Within PBEsol, the lithium tin sulfide Li<sub>2</sub>SnS<sub>3</sub> (Imm2) is found to have a hole effective mass m<sub>h</sub>* harmonically averaged over directions of 1.274 m₀, a G<sub>VRH</sub> of 12.94 GPa, a polycrystalline Young's modulus (Hill) of 34.46 GPa, a Poisson's ratio from the Hill-averaged bulk and shear moduli of 0.332 and a longitudinal sound velocity v<sub>l</sub> (polycrystalline) of 4.195 km/s. germanium ditelluride (Fdd2) (biaxially strained by +3% in the (001) plane) was studied in r2SCAN, where its calculated direct gap E<sub>g</sub>,dir equals 1.027 eV. Within PBEsol, Ni3Sn-type Mn<sub>3</sub>Sn is found to have a volume per atom of 13 Å³/atom. In experiments on Mn3Sn (P63/mmc), the volume is 15.77 Å³/atom (diffraction). Within r2SCAN+D3(BJ), CN<sub>2</sub>OS<sub>2</sub> (P2<sub>1</sub>2<sub>1</sub>2<sub>1</sub>) (at 2 GPa) is found to have a calculated direct gap E<sub>g</sub>,dir of 2.563 eV. Within PET-MAD-S 1.6 (machine-learned potential), Ba3Sr5Pb16 (Pm) is found to have a lowest zone-center optical phonon frequency (negative if imaginary) of 17.51 cm⁻¹. Within HSE06, Na<sub>2</sub>SiSeO<sub>6</sub> (R3) (biaxially strained by +1.5% in the (11-20) plane) is found to have a calculated bandgap energy of 5.0 eV. Sc<sub>4</sub>SnC<sub>2</sub>Sb (P-6m2) was studied in r2SCAN, where its formation enthalpy equals -0.9 eV atom⁻¹. Within HSE06, the tantalum nickel arsenide TaNiAs (P6<sub>3</sub>/mmc) is found to have a formation enthalpy of -0.4 eV atom⁻¹.